| crystal | space group | case | functional | remark | result | expt. |
|---|---|---|---|---|---|---|
| Ga3PAs2 | Imm2 | neutral As-on-Ga antisite defect (As_Ga) (next to 2 As and 2 P), 30-atom supercell, referenced to the pure elements | DFT (PBEsol) | - | E_f 2.16 eV | - |
| TaNbO5(010) slab | P2_1/m | slab thickness = 9.6 Å | r2SCAN+D3(BJ)-ATM | - | E_surf 0.99 J/m2 | - |
| MgZn2O3 | Imm2 | (010) surface, 19.4 Å film | LAK | doubtful: it includes the strain energy of another functional's geometry | E_surf 1.23 J/m2 | - |
| SnSi2C3 | Imm2 | - | DFT (PBE) | - | calculated bandgap 1.11 eV | - |
| NiAs-type ZrTe | P6_3/mmc | Br on the Te site (Br_Te), 1 out of 18 | DFT (PBE) | - | density of electronic states g(E) within roughly 0.4 eV on either side of the Fermi level 0.487 states/eV per atom | - |
| InGa3AlPAs4 | Cm | - | vdW-DF | doubtful: it includes the strain energy of another functional's geometry | E_form -0.35 eV/atom | - |
| Ti2NbN3(001) slab | Immm | slab thickness = 18.3 Å | DFT (PBE) | - | calculated bandgap 0.00 eV | - |
| SnSi4 | C2/m | - | DFT (PBE) | - | unit-cell edge length a 6.976 Å; cell length b 4.030 Å; lattice parameter c 16.68 Å | - |
| CdZnGeO4 | Pmma | - | MACE-MPA-0+D3(BJ) (machine-learned potential) | - | elastic-constant Debye temperature TD 433.2 K | - |
| Hg4Zn2Se3Te3 | Pm | - | DFT (PBEsol) | - | E_form -0.26 eV/atom | - |
| ScCuS2 | P3m1 | (11-20) surface, 9.4 Å film | hybrid DFT (HSE06) | - | electron affinity (EA) 3.44 eV | - |
| Sc2Ge2Te5 | P-3m1 | Hf on the Sc site (Hf_Sc), 1 out of 8 | rev-vdW-DF2 | - | ΔE_sub 1.51 eV | - |
| Ge3STe2 | Cm | (010) surface, 8.1 Å film | SevenNet-l3i5 (machine-learned potential) | - | E_surf 0.22 J/m2 | - |
| orthorhombic perovskite CaMnO3(100) slab | - | slab thickness = 10.6 Å | DFT-LDA | not the ground state | E_surf 1.54 J/m2 | - |
| black ZnP2(001) slab | - | slab thickness = 7.4 Å | HSE06@PBE | doubtful: the step to a band edge, which was taken from another method's bands, may not hold here | calculated bandgap 0.51 eV | bulk ZnP2 (beta, monoclinic, P21/c): band gap = 1.6 eV (exciton optical spectroscopy) |
| LaYO3 | P3m1 | neutral vacancy on the Y sublattice (V_Y), 30-atom simulation cell | DFT (PBE) | - | total magnetic moment per cell 3 μB; largest on-site spin moment 0.575 μB | - |
| Ga4AlPAs4(100) slab | Imm2 | slab thickness = 6.0 Å | DFT (PBEsol) | - | electron affinity (EA) 4.96 eV | - |
| Hg2PBr(11-20) slab | R3m | slab thickness = 6.5 Å | DFT (PBE) | - | mean nearest-neighbour (NN) spacing 2.471 Å; slab thickness between the outermost nuclei 4.962 Å; separation of the closest pair of atoms 2.399 Å | - |
| GaAl2N3 | P3m1 | neutral interstitial Li (Li_i), 24-atom supercell, referenced to the pure elements | PET-OMat-S (machine-learned potential) | - | E_f 1.40 eV | - |
| Ta2AsP | Imm2 | (010) surface, 5.1 Å film | DFT (r2SCAN) | - | work function 4.62 eV | - |
| GaAl2N2As(100) slab | P2_1 | slab thickness = 15.5 Å | HSE06@PBE | - | calculated bandgap 2.46 eV | - |
| 1T-HfSe2 | - | 2D slab, 2-layer | DFT-LDA | - | reciprocal of the direction-averaged inverse hole effective mass 0.167 m_e | - |
| Fe6Sn3SiGe2 | P3m1 | - | DFT (PBEsol) | - | E_form -0.11 eV/atom | - |
| Bi2In2As3Br3 | Cm | 2D slab, 3-layer | PBE+D3(BJ) | - | mean nearest-neighbour (NN) spacing 2.744 Å; out-of-plane distance between the outermost atoms 26.95 Å; average interlayer spacing 9.872 Å | - |